DFT results

Within r²SCAN+rVV10, CsAu3S2 (P-3m1) is found to have a shear modulus of 7.5 GPa, a Young's modulus of 19.9 GPa, a negative ratio of transverse to axial strain of 0.32, a crystal density of 7.84 g/cm^3, a bulk modulus under hydrostatic loading of 17.6 GPa and a Ranganathan–Ostoja-Starzewski anisotropy index of 1.8.
olivine-type Mg2SiS4 (No. 62) was studied in r2SCAN meta-GGA, where its shear modulus equals 33.5 GPa, its Young's modulus equals 84.7 GPa, its negative ratio of transverse to axial strain equals 0.26, its crystal density equals 2.43 g/cm^3, its bulk modulus under hydrostatic loading equals 59.1 GPa and its Ranganathan–Ostoja-Starzewski anisotropy index equals 0.27.
Within r2SCAN meta-GGA, Co3 Cu1 S8 Sn2 (No. 44) is found to have a shear modulus of 49.5 GPa, a Young's modulus of 125 GPa, a negative ratio of transverse to axial strain of 0.27, a crystal density of 4.89 g/cm^3, a bulk modulus under hydrostatic loading of 89.2 GPa and a Ranganathan–Ostoja-Starzewski anisotropy index of 0.24.
Au4 Hf1 (No. 87) was studied in r2SCAN meta-GGA, where its shear modulus equals 38.1 GPa, its Young's modulus equals 106 GPa, its negative ratio of transverse to axial strain equals 0.39, its crystal density equals 18 g/cm^3, its bulk modulus under hydrostatic loading equals 162 GPa and its Ranganathan–Ostoja-Starzewski anisotropy index equals 2.1.
Within r2SCAN meta-GGA, Hf1 Zn22 (No. 227) is found to have a shear modulus of 52.7 GPa, a Young's modulus of 134 GPa, a negative ratio of transverse to axial strain of 0.27, a crystal density of 8.01 g/cm^3, a bulk modulus under hydrostatic loading of 97.6 GPa and a Ranganathan–Ostoja-Starzewski anisotropy index of 0.06.
Within r2SCAN meta-GGA, Co2 Ni1 Pt1 (No. 123) is found to have a shear modulus of 95.7 GPa, a Young's modulus of 251 GPa, a negative ratio of transverse to axial strain of 0.31, a crystal density of 12.8 g/cm^3, a bulk modulus under hydrostatic loading of 224 GPa and a Ranganathan–Ostoja-Starzewski anisotropy index of 2.4.
Ce1 Hf3 O8 (No. 2) was studied in r2SCAN meta-GGA, where its shear modulus equals 67.7 GPa, its Young's modulus equals 173 GPa, its negative ratio of transverse to axial strain equals 0.28, its crystal density equals 9.10 g/cm^3, its bulk modulus under hydrostatic loading equals 108 GPa and its Ranganathan–Ostoja-Starzewski anisotropy index equals 2.4.
Au1 Cu3 Pd1 (No. 15) was studied in r2SCAN meta-GGA, where its shear modulus equals 44.7 GPa, its Young's modulus equals 123 GPa, its negative ratio of transverse to axial strain equals 0.38, its crystal density equals 12.2 g/cm^3, its bulk modulus under hydrostatic loading equals 165 GPa and its Ranganathan–Ostoja-Starzewski anisotropy index equals 3.3.
H4 Na2 O4 Zn1 (No. 14) was studied in r2SCAN meta-GGA, where its shear modulus equals 18.1 GPa, its Young's modulus equals 46.2 GPa, its negative ratio of transverse to axial strain equals 0.28, its crystal density equals 2.85 g/cm^3, its bulk modulus under hydrostatic loading equals 34.6 GPa and its Ranganathan–Ostoja-Starzewski anisotropy index equals 0.46.
Within r²SCAN+U, Ca2 Fe1 Nb1 O6 (No. 14) is found to have a shear modulus of 93.2 GPa, a Young's modulus of 237 GPa, a negative ratio of transverse to axial strain of 0.27, a crystal density of 4.61 g/cm^3, a bulk modulus under hydrostatic loading of 174 GPa and a Ranganathan–Ostoja-Starzewski anisotropy index of 0.04.
Within r2SCAN meta-GGA, Al5 Cr2 Ti1 (No. 139) is found to have a shear modulus of 78.1 GPa, a Young's modulus of 189 GPa, a negative ratio of transverse to axial strain of 0.21, a crystal density of 3.95 g/cm^3, a bulk modulus under hydrostatic loading of 108 GPa and a Ranganathan–Ostoja-Starzewski anisotropy index of 0.90.
Within r2SCAN meta-GGA, TbTi2Ga4 (I4/mmm) is found to have a shear modulus of 60.6 GPa, a Young's modulus of 152 GPa, a negative ratio of transverse to axial strain of 0.25, a crystal density of 7.15 g/cm^3, a bulk modulus under hydrostatic loading of 101 GPa and a Ranganathan–Ostoja-Starzewski anisotropy index of 0.48.
Within r2SCAN meta-GGA, Co5 Hf1 (No. 216) is found to have a shear modulus of 69.0 GPa, a Young's modulus of 184 GPa, a negative ratio of transverse to axial strain of 0.33, a crystal density of 10.5 g/cm^3, a bulk modulus under hydrostatic loading of 180 GPa and a Ranganathan–Ostoja-Starzewski anisotropy index of 0.95.
Ba1 Ge2 In2 (No. 164) was studied in r2SCAN meta-GGA, where its shear modulus equals 27.4 GPa, its Young's modulus equals 68.7 GPa, its negative ratio of transverse to axial strain equals 0.25, its crystal density equals 5.97 g/cm^3, its bulk modulus under hydrostatic loading equals 46.2 GPa and its Ranganathan–Ostoja-Starzewski anisotropy index equals 0.53.
Within r²SCAN+rVV10, Cs2 Mn3 S4 (No. 72) is found to have a shear modulus of 19.6 GPa, a Young's modulus of 49.0 GPa, a negative ratio of transverse to axial strain of 0.25, a crystal density of 4.00 g/cm^3, a bulk modulus under hydrostatic loading of 32.3 GPa and a Ranganathan–Ostoja-Starzewski anisotropy index of 0.09. Experimentally, it has a density of 3.86 g/cm³ (orthorhombic, single crystal, X-ray).
Ba1 Bi2 Mg1 Sr1 (No. 36) was studied in r²SCAN+rVV10, where its shear modulus equals 19.4 GPa, its Young's modulus equals 48.0 GPa, its negative ratio of transverse to axial strain equals 0.24, its crystal density equals 6.00 g/cm^3, its bulk modulus under hydrostatic loading equals 28.6 GPa and its Ranganathan–Ostoja-Starzewski anisotropy index equals 0.97.
Ba1 Er2 O5 Zn1 (No. 62) was studied in r2SCAN meta-GGA, where its shear modulus equals 73.1 GPa, its Young's modulus equals 188 GPa, its negative ratio of transverse to axial strain equals 0.29, its crystal density equals 8.46 g/cm^3, its bulk modulus under hydrostatic loading equals 145 GPa and its Ranganathan–Ostoja-Starzewski anisotropy index equals 0.63.
Within r2SCAN meta-GGA, Nb1 O2 (No. 5) is found to have a shear modulus of 66.2 GPa, a Young's modulus of 173 GPa, a negative ratio of transverse to axial strain of 0.31, a crystal density of 5.36 g/cm^3, a bulk modulus under hydrostatic loading of 146 GPa and a Ranganathan–Ostoja-Starzewski anisotropy index of 0.61. As measured, Nb1 O2 (I41/a) has a density of 5980 kg/m³, or 5.98 g/cm³. As measured, Nb1 O2 (phase not stated) has a bulk modulus of 236 GPa (298 K, adiabatic). As measured, Nb1 O2 (tetragonal, I41/a) has a shear modulus of 97.7 GPa (298 K, Hill average from single-crystal constants, ultrasonic pulse) and a Poisson's ratio of 0.319 (296 K, Hill average from single-crystal constants, ultrasonic pulse).
Within r²SCAN+rVV10, I4 In1 Na1 O12 (No. 14) is found to have a shear modulus of 23.9 GPa, a Young's modulus of 60.1 GPa, a negative ratio of transverse to axial strain of 0.26, a crystal density of 5.21 g/cm^3, a bulk modulus under hydrostatic loading of 40.5 GPa and a Ranganathan–Ostoja-Starzewski anisotropy index of 2.1.
Within r²SCAN+rVV10, C5H6Br2S5 (No. 2) is found to have a shear modulus of 5.6 GPa, a Young's modulus of 14.2 GPa, a negative ratio of transverse to axial strain of 0.27, a crystal density of 2.29 g/cm^3, a bulk modulus under hydrostatic loading of 9.6 GPa and a Ranganathan–Ostoja-Starzewski anisotropy index of 4.4.
Pd1 Rh3 Si2 (No. 26) was studied in r2SCAN meta-GGA, where its shear modulus equals 58.3 GPa, its Young's modulus equals 161 GPa, its negative ratio of transverse to axial strain equals 0.38, its crystal density equals 9.67 g/cm^3, its bulk modulus under hydrostatic loading equals 208 GPa and its Ranganathan–Ostoja-Starzewski anisotropy index equals 1.7.
Within r²SCAN+U+rVV10, rhombohedral CrBr3 is found to have a shear modulus of 12.9 GPa, a Young's modulus of 32.3 GPa, a negative ratio of transverse to axial strain of 0.25, a crystal density of 4.55 g/cm^3, a bulk modulus under hydrostatic loading of 19.0 GPa and a Ranganathan–Ostoja-Starzewski anisotropy index of 2.7. Experimentally, CrBr3 (R-3) has a density of 4.68 g/cm³ (hexagonal, 298 K) and a bulk modulus of 23 GPa (rhombohedral layered, ambient-pressure phase, 300 K, high-pressure X-ray powder diffraction).
Within r²SCAN+rVV10, Ag1 Cd1 In1 Se3 (No. 8) is found to have a shear modulus of 12.5 GPa, a Young's modulus of 34.8 GPa, a negative ratio of transverse to axial strain of 0.39, a crystal density of 5.67 g/cm^3, a bulk modulus under hydrostatic loading of 53.4 GPa and a Ranganathan–Ostoja-Starzewski anisotropy index of 1.5.
Within r2SCAN meta-GGA, Bi2 Mg6 Rh1 (No. 189) is found to have a shear modulus of 13.9 GPa, a Young's modulus of 38.1 GPa, a negative ratio of transverse to axial strain of 0.37, a crystal density of 5.39 g/cm^3, a bulk modulus under hydrostatic loading of 48.5 GPa and a Ranganathan–Ostoja-Starzewski anisotropy index of 0.09.